1. SrSiO3 in P-1: r2SCAN lattice thermal conductivity in its best direction at 300 K by the Boltzmann equation in r2SCAN 3.14 W/(m K)
2. orthorhombic CdRb2Ge in Cmcm, orthorhombic, temperature: 300: r2SCAN lattice thermal conductivity in its best direction at 300 K by the Boltzmann equation in r2SCAN 0.91 W/(m K), mean lattice thermal conductivity with one isotope of each element at 300 K by the Boltzmann equation in r2SCAN 0.77 W/(m K), share of the heat-carrying phonons' scattering that is by four-phonon collisions at 300 K by the Boltzmann equation in r2SCAN 17.0 %, free path beyond which half of the heat is carried at 300 K by the Boltzmann equation in r2SCAN 5.8 nm, lattice thermal conductivity along a at 300 K by the Boltzmann equation in r2SCAN 0.74 W/(m K), lattice thermal conductivity along b at 300 K by the Boltzmann equation in r2SCAN 0.64 W/(m K)
3. Pb2TeSe in R-3m, temperature: 300: r²SCAN+rVV10 lattice thermal conductivity in its best direction at 300 K by the Boltzmann equation in r2SCAN 1.26 W/(m K), mean lattice thermal conductivity with one isotope of each element at 300 K by the Boltzmann equation in r2SCAN 1.17 W/(m K), share of the heat-carrying phonons' scattering that is by four-phonon collisions at 300 K by the Boltzmann equation in r2SCAN 15.5 %, free path beyond which half of the heat is carried at 300 K by the Boltzmann equation in r2SCAN 4.2 nm, lattice thermal conductivity along a at 300 K by the Boltzmann equation in r2SCAN 1.12 W/(m K), lattice thermal conductivity along b at 300 K by the Boltzmann equation in r2SCAN 1.12 W/(m K) [experimental value: PbTe0.5Se0.5 (alloy, Fm-3m): thermal conductivity = 0.88 W/(m K) (295 K, less the electrons' part)]
4. trigonal AlBe2CuO4 in P-3m1, trigonal, temperature: 300: r2SCAN lattice thermal conductivity in its best direction at 300 K by the Boltzmann equation in r2SCAN 104.34 W/(m K), mean lattice thermal conductivity with one isotope of each element at 300 K by the Boltzmann equation in r2SCAN 90.74 W/(m K), share of the heat-carrying phonons' scattering that is by four-phonon collisions at 300 K by the Boltzmann equation in r2SCAN 5.0 %, free path beyond which half of the heat is carried at 300 K by the Boltzmann equation in r2SCAN 56.6 nm, lattice thermal conductivity along a at 300 K by the Boltzmann equation in r2SCAN 104.34 W/(m K), lattice thermal conductivity along b at 300 K by the Boltzmann equation in r2SCAN 104.34 W/(m K)
5. monoclinic Ti2Rb2Cs4O7 in P2_1/c, monoclinic, temperature: 300: r2SCAN lattice thermal conductivity in its best direction at 300 K by the Boltzmann equation in r2SCAN 0.59 W/(m K), mean lattice thermal conductivity with one isotope of each element at 300 K by the Boltzmann equation in r2SCAN 0.57 W/(m K), share of the heat-carrying phonons' scattering that is by four-phonon collisions at 300 K by the Boltzmann equation in r2SCAN 18.6 %, free path beyond which half of the heat is carried at 300 K by the Boltzmann equation in r2SCAN 11.3 nm, lattice thermal conductivity along a at 300 K by the Boltzmann equation in r2SCAN 0.59 W/(m K), lattice thermal conductivity along b at 300 K by the Boltzmann equation in r2SCAN 0.57 W/(m K)
6. rhombohedral AlBeAsSe in R3m, rhombohedral, temperature: 300, grain: 20: r²SCAN+rVV10 lattice thermal conductivity in its best direction at 300 K by the Boltzmann equation in r2SCAN 45.34 W/(m K), mean lattice thermal conductivity with one isotope of each element at 300 K by the Boltzmann equation in r2SCAN 48.16 W/(m K), share of the heat-carrying phonons' scattering that is by four-phonon collisions at 300 K by the Boltzmann equation in r2SCAN 9.1 %, free path beyond which half of the heat is carried at 300 K by the Boltzmann equation in r2SCAN 133.1 nm, lattice thermal conductivity along a at 300 K by the Boltzmann equation in r2SCAN 42.98 W/(m K), lattice thermal conductivity along b at 300 K by the Boltzmann equation in r2SCAN 42.98 W/(m K)
7. red lead (Pb3O4): r2SCAN lattice thermal conductivity in its best direction at 300 K by the Boltzmann equation in r2SCAN 2.18 W/(m K)
8. Ga2SbP in I-42d, temperature: 300: r2SCAN lattice thermal conductivity in its best direction at 300 K by the Boltzmann equation in r2SCAN 28.79 W/(m K), mean lattice thermal conductivity with one isotope of each element at 300 K by the Boltzmann equation in r2SCAN 28.96 W/(m K), share of the heat-carrying phonons' scattering that is by four-phonon collisions at 300 K by the Boltzmann equation in r2SCAN 12.8 %, free path beyond which half of the heat is carried at 300 K by the Boltzmann equation in r2SCAN 309.5 nm, lattice thermal conductivity along a at 300 K by the Boltzmann equation in r2SCAN 28.79 W/(m K), lattice thermal conductivity along b at 300 K by the Boltzmann equation in r2SCAN 28.79 W/(m K)